Simulation summary

At the r2SCAN level, Al<sub>6</sub>GaP<sub>7</sub> (#8) (-1% biaxial strain parallel to (010)) shows a harmonic average of the effective mass of holes over crystal directions of 0.361 m0, an energy difference ΔE with respect to the unstrained lattice of 2.495 meV per atom and a mean in-plane stress σ<sub>∥</sub> (positive = tensile) of -1.946 GPa.
According to r2SCAN, Sr2ZrGeO6 (Fm-3m) (remark: doubtful) has a harmonic average of the effective mass of holes over crystal directions of 1.190 m0.
At the LDA level, AgAlTe2 (I-42d) (+1.5% biaxial strain in the (001) plane) shows a harmonic average of the effective mass of holes over crystal directions of 0.205 m0.
According to PBEsol, BaSrZr2O6 (Amm2) (+3% biaxial strain in the (100) plane) has a harmonic average of the effective mass of holes over crystal directions of 1.424 m0, an energy difference ΔE with respect to the unstrained lattice of 22.55 meV per atom and a mean in-plane stress σ<sub>∥</sub> (positive = tensile) of 7.684 GPa.
According to PBEsol, BaGeO<sub>3</sub> (#38) has a harmonic average of the effective mass of holes over crystal directions of 1.488 m0, a Hill-averaged shear modulus G<sub>H</sub> of 31.85 GPa, an isotropic Young's modulus in the Voigt–Reuss–Hill (VRH) scheme of 83.40 GPa, a Poisson's ratio (Hill) of 0.309, an isotropic aggregate V<sub>P</sub> of 4.331 km/s and a transverse wave speed c<sub>T</sub> in a polycrystalline solid of 2.276 km/s.
At the rev-vdW-DF2 level, ordered W<sub>0.5</sub>Mo<sub>0.5</sub>SSe (#187) (remark: doubtful) shows a harmonic average of the effective mass of holes over crystal directions of 0.661 m0.
At the PBE level, ordered Sn<sub>0.25</sub>Ge<sub>0.75</sub>O<sub>2</sub> (#47) (+1.5% biaxial strain parallel to (001)) shows a harmonic average of the effective mass of holes over crystal directions of 1.483 m0, an energy difference ΔE with respect to the unstrained lattice of 7.888 meV per atom and a mean in-plane stress σ<sub>∥</sub> (positive = tensile) of 7.968 GPa.
According to PBE+D3, Ga<sub>2</sub>SbBr (#8) has a harmonic average of the effective mass of holes over crystal directions of 0.720 m0.
According to r²SCAN+D3(BJ)-ATM, ZrAl<sub>2</sub>BaO<sub>6</sub> (#155) has a harmonic average of the effective mass of holes over crystal directions of 1.068 m0.
According to r²SCAN+D3(BJ), ordered Mg<sub>0.375</sub>Cd<sub>0.125</sub>Zn<sub>0.5</sub>O (#6) has a harmonic average of the effective mass of holes over crystal directions of 0.814 m0.
At the PBE level, PtAg<sub>2</sub>F<sub>6</sub> (#164) (remark: doubtful) shows a harmonic average of the effective mass of holes over crystal directions of 7.299 m0.
According to PBE, AsNbO4 (Cmmm) has a harmonic average of the effective mass of holes over crystal directions of 1.510 m0.
At the r2SCAN level, TiSiO4 (P-6m2) (+3% uniaxial strain along [1-100]) (remark: doubtful) shows a harmonic average of the effective mass of holes over crystal directions of 1.750 m0.
According to PBE+D3(BJ), Mo<sub>2</sub>Ta<sub>2</sub>O<sub>11</sub> (#166) (remark: doubtful) has a harmonic average of the effective mass of holes over crystal directions of 2.506 m0.
At the LDA level, rocksalt AgCl (#225) (-0.75% [110] uniaxial strain) (remark: doubtful) shows a harmonic average of the effective mass of holes over crystal directions of 0.617 m0.
According to revPBE, TaScBa<sub>2</sub>O<sub>6</sub> (#123) (remark: doubtful) has a harmonic average of the effective mass of holes over crystal directions of 1.624 m0.
At the PBEsol level, cubic perovskite PbCsBr<sub>3</sub> shows a harmonic average of the effective mass of holes over crystal directions of 0.137 m0. When PbCsBr3 (Pnma) is measured, the hole mass is 0.26 m_e (angle-resolved photoelectron spectroscopy).
At the PBE level, Ge<sub>2</sub>SiN<sub>4</sub> (#160) (biaxially strained by +1.5% in the (0001) plane, cell otherwise fixed) shows a harmonic average of the effective mass of holes over crystal directions of 0.697 m0 and a mean in-plane stress σ<sub>∥</sub> (positive = tensile) of 8.955 GPa.
According to PBE, Sc<sub>2</sub>Ge<sub>2</sub>O<sub>5</sub> (#164) (remark: doubtful) has a harmonic average of the effective mass of holes over crystal directions of 1.861 m0.
According to r2SCAN, delafossite TaAgN<sub>2</sub> (-0.5% biaxial strain parallel to (11-20)) has a harmonic average of the effective mass of holes over crystal directions of 0.347 m0, an energy difference ΔE with respect to the unstrained lattice of 1.049 meV per atom and a mean in-plane stress σ<sub>∥</sub> (positive = tensile) of -2.274 GPa.
At the GLLB-SC level, AlN (#216) (-2% biaxial strain parallel to (111)) shows a harmonic average of the effective mass of holes over crystal directions of 0.673 m0.
According to PBEsol, GeSiN<sub>2</sub>O (#9) (remark: doubtful) has a harmonic average of the effective mass of holes over crystal directions of 5.093 m0.
At the optB88-vdW level, In<sub>2</sub>Sr<sub>2</sub>O<sub>5</sub> (#46) (same cell size and shape as Ba<sub>2</sub>In<sub>2</sub>O<sub>5</sub>) (remark: doubtful) shows a harmonic average of the effective mass of holes over crystal directions of 0.777 m0.
At the r2SCAN level, Mn<sub>3</sub>LiKO<sub>6</sub> (#5) (remark: doubtful: the run may have ended in a false, metastable or unconverged electronic or spin state) shows a harmonic average of the effective mass of holes over crystal directions of 3.069 m0 and a maximum spin magnetic moment on a single atom of 3.677 μ_B.